crystal  space group  experiment  functional  modulus of elasticity in shear [GPa]  modulus of elasticity [GPa]  Poisson's ratio  theoretical density [g/cm³]  bulk modulus B [GPa]  A^U
MnIrPdAl  I-4m2  -  r2SCAN  81.3  214  0.32  11.2  196  1.3
PdCuZnAl  F-43m  -  r2SCAN  42.5  117  0.37  8.10  151  6.3
cubic double perovskite strontium chromium rhenium oxide  -  bulk modulus 170 GPa (powder, 295 K, energy-dispersive synchrotron XRD in a diamond anvil cell)  r2SCAN+U  99.1  253  0.27  7.08  187  0.03
CaScSb  I4/mmm  -  r2SCAN+rVV10  35.1  86.5  0.23  4.19  53.7  0.16
La<sub>5</sub>Sn<sub>4</sub>  Pnma  -  r2SCAN  23.1  59.7  0.29  6.40  48.2  1.3
K<sub>2</sub>BeTe<sub>2</sub>  Ibam  -  r2SCAN+rVV10  10.8  27.9  0.29  3.52  22.4  1.7
Au<sub>2</sub>Zn<sub>2</sub>Sb  I4/mmm  -  r2SCAN  15.8  45.0  0.42  11.4  98.3  26
V<sub>6</sub>Cr<sub>5</sub>Mn  Immm  -  r2SCAN  63.3  164  0.29  6.76  131  0.94
ZrZn<sub>11</sub>Al  C2/m  -  r2SCAN  63.4  158  0.25  7.26  104  0.29
Y<sub>3</sub>Au<sub>2</sub>Al<sub>7</sub>  Cmmm  -  r2SCAN  58.9  145  0.23  5.83  90.5  0.04
Tl<sub>2</sub>ZnI<sub>4</sub>  P2<sub>1</sub>  -  r2SCAN+rVV10  5.6  14.9  0.34  6.02  15.3  3.2
LaAgAl3  Cmcm  -  r2SCAN  39.9  103  0.29  5.18  80.5  1.0